Calculated properties

PBEsol gives CGe<sub>5</sub>Si<sub>2</sub> in P3m1 a mean density of states in a window of roughly ±0.4 eV centred on E<sub>F</sub> of 0.117 states/eV per atom.

PET-OMat-S (machine-learned potential) gives AlCo<sub>3</sub>Fe<sub>2</sub> in P-3m1 a bulk elastic modulus of 186 GPa.

optB88-vdW predicts that a Te<sub>Se</sub> center in Se<sub>2</sub>Ta in P6<sub>3</sub>/mmc (1 out of 16) (remark: doubtful) has a mean density of states in a window of roughly ±0.4 eV centred on E<sub>F</sub> of 0.656 states/eV per atom.

PBEsol gives a Hg<sub>Al</sub> center (next to 6 Al and 6 Nb) in Al<sub>2</sub>C<sub>4</sub>Nb<sub>3</sub>Ti<sub>3</sub> in P3m1 (25% Hg doping) a mean density of states in a window of roughly ±0.4 eV centred on E<sub>F</sub> of 0.367 states/eV per atom.

PBE predicts that AsPt (11-20) in P6<sub>3</sub>/mmc (film 5.8 angstroms in thickness) (remark: doubtful: it includes the strain energy of another functional's geometry) has a surface formation energy of 0.7 J/m2.

PBE+D3(BJ) predicts that P<sub>2</sub>Si in Pbam has a lattice parameter a of 9.450 Å, a lattice parameter b of 13.85 Å, a c-axis length of 3.454 Å, a calculated density of 2.645 g cm⁻³, an average nearest-neighbor distance of 2.259 Å and an average layer-to-layer distance of 6.927 Å. Measurements on it find a = 10.08, b = 13.98, c = 3.436 Å (on the paper's own axes).

r2SCAN+D3(BJ) gives a neutral V<sub>Bi</sub> center (site 3 of 3) in nevskite (BiSe) (Se-rich case, periodic cell with 36 atoms) a ΔE<sub>f</sub> of 1.8 eV.

PBEsol predicts that a neutral V<sub>Si</sub> center (site 4 of 5) in GeSi in P1 (Si-rich case, periodic cell with 30 atoms) has a ΔE<sub>f</sub> of 2.7 eV.

PBE predicts that LaO<sub>8</sub>Ta<sub>2</sub>Y in P1 has a formation energy of -3.1 eV atom⁻¹.

LAK predicts that a neutral As vacancy in Mg3AsSb in Pmm2 (30-atom cell, from the pure elements) (remark: doubtful: it includes the strain energy of another functional's geometry) has a ΔE<sub>f</sub> of 3.6 eV.

PBEsol predicts that a S<sub>Cl</sub> center in cubic antiperovskite ClNa<sub>3</sub>O (1 out of 8) has a total spin magnetic moment of the cell of 1 μ_B and a largest local magnetic moment (spin contribution) of 0.191 μ_B.

PBE predicts that a free-standing 2D crystal of BN in P-6m2 (layer count 1) has a theoretical direct band gap of 4.694 eV. As measured, BN (hexagonal (h-BN), P63/mmc) has a smallest direct gap of 6.4 eV (film, 300 K, photocurrent spectroscopy).

r²SCAN gives a neutral V<sub>S</sub> center (site 1 of 3) in a sheet of S<sub>7</sub>SeW<sub>4</sub> (cell size N<sub>atoms</sub> = 36) (remark: doubtful) an E<sub>vac</sub> − E<sub>CBM</sub> of 4.5 eV.

r²SCAN predicts that CrMoN<sub>4</sub>W<sub>2</sub> in Cm has a magnetization M of 0.3 μB per atom.

PBEsol gives SnGeSi4O12 in C2 a volume of 14 Å³/atom.

r²SCAN predicts that AlAsGaN in P3m1 has a mean density of states in a window of roughly ±0.2 eV centred on E<sub>F</sub> of 0.127 states/eV per atom.

PBEsol predicts that a neutral Hf<sub>Zr</sub> center in HfO<sub>4</sub>Zr in P-42<sub>1</sub>m (cell size N<sub>atoms</sub> = 24) has a mean radial displacement of the defect's first coordination shell (positive outward) of -0.010 Å and a largest displacement of a host atom of 0.013 Å.

optB88-vdW predicts that NbSe<sub>8</sub>W<sub>3</sub> in Pmm2 (remark: doubtful: it includes the strain energy of another functional's geometry) has a formation energy of -0.6 eV atom⁻¹.

AM05 gives Ta substituting for Hf in HfPdSi in Pnma (12.5% Ta) a theoretical ε(lowest unoccupied) − ε(highest occupied) of 0.000 eV.

PBEsol predicts that a film with its surfaces parallel to the (10-10) planes of InP (with a thickness of about 10 Å) has a vacuum work function of 5.3 eV.

r2SCAN+rVV10 predicts that the (101) surface of tetragonal BaFe2As2 in I4/mmm (3.8 Å film) (remark: doubtful) has a vacuum work function of 4.4 eV. As measured, BaFe2As2 (122-type iron arsenide, I4/mmm) has a work function of 1.8 eV ((001) face, photoemission spectroscopy).

PBE gives ClSbSn<sub>2</sub> (11-20) in R-3m (film 9.0 angstroms in thickness) an E<sub>vac</sub> − E<sub>CBM</sub> of 4.0 eV.

LDA predicts that a neutral Ni vacancy in CoNiSi4 in R-3m (24-atom cell, from the pure elements) (remark: doubtful: it includes the strain energy of another functional's geometry) has a ΔE<sub>f</sub> of 2.9 eV.

LDA predicts that Ge<sub>3</sub>Sb<sub>2</sub>Se<sub>6</sub> in R3m has a mean density of states in a window of roughly ±0.4 eV centred on E<sub>F</sub> of 0.185 states/eV per atom.